r2SCAN+rVV10 predicts that BaSc2B2O7 (R32, no. 155) has a volume of 18 Å³ per atom.
DFT-PBEsol predicts that Ga2AlN3 (gallium aluminum nitride) (P3m1, no. 156) (at a pressure of 16 GPa) has a calculated smallest direct gap of 2.790 eV. Experiment gives Ga2AlN3 (alloy, P63mc) a band gap of 4.09 eV (film, photoluminescence peak).
SCAN gives cubic perovskite barium metatitanate a formation energy of -3.4 eV per atom. When BaTiO3 (P4mm) is measured, the formation enthalpy is -1659.8 kJ/mol (298 K).
WC gives Ba2FeNbO6 (barium ferroniobate) (P4/mmm, no. 123) (P4/mmm ordering, 67% unlike pairs) (remark: doubtful: it includes the strain energy of another functional's geometry) an energy relative to the P4/mmm order with 33% unlike pairs of 0.763 meV/atom.
DFT-PBEsol gives Cu2ZnGeTe4 (I-42m) (-1.5% uniaxial strain along [001]) a lattice constant a of 6.025 Å, a lattice constant c of 11.68 Å, a density of 6.077 g/cm³, a mean distance to the nearest neighbour of 2.553 Å, a shortest distance from Te to its first shell of neighbours of 2.523 Å and a longest distance from Te to its first shell of neighbours of 2.645 Å. Measurements on unstrained Cu2ZnGeTe4 (I-42m) find a = 5.954 Å (reported as stannite, Cu/Zn disorder likely, X-ray diffraction). Measurements on unstrained Cu2ZnGeTe4 (stannite, I-42m) find a density of 6.067 g/cm³ (300 K, X-ray).
HSE03 gives SnO (tin(II) oxide) (Pmn2_1, no. 31) ((010) biaxial strain, ε = -2%) a calculated smallest direct gap of 2.425 eV. Measurements on unstrained SnO (P4/nmm) find a smallest direct gap of 2.27 eV.
DFT-PBEsol gives ordered Mg0.5Zn0.5O (R-3m, no. 166) (under uniaxial strain of -1% in the [11-20] direction) an energy relative to the unstrained cell of 0.814 meV/atom and a uniaxial stress, positive in tension of -2.561 GPa.
DFT-PBE predicts that rock-salt hafnium(III) nitride (Fm-3m, no. 225) has a bulk modulus of 269 GPa. In experiments on HfN (Fm-3m), the bulk modulus is 260 GPa.
DFT-PBEsol predicts that Fe2CoNi intermetallic (Pmma, no. 51) has a volume of 11 Å³ per atom.
DFT-PBEsol gives ordered Hf0.25Zr0.25Ti0.5O2 (P422, no. 89) a mean electron effective mass of 3.01 electron masses.
DFT-PBEsol gives KGeI3 (potassium germanium triiodide) (R3m, no. 160) (remark: without LO-TO splitting) a highest zone-center phonon frequency of 96 cm⁻¹.
DFT-PBEsol predicts that HfSn3O8 (hafnium tin oxide) (C2/m, no. 12) has a calculated smallest direct gap of 1.892 eV.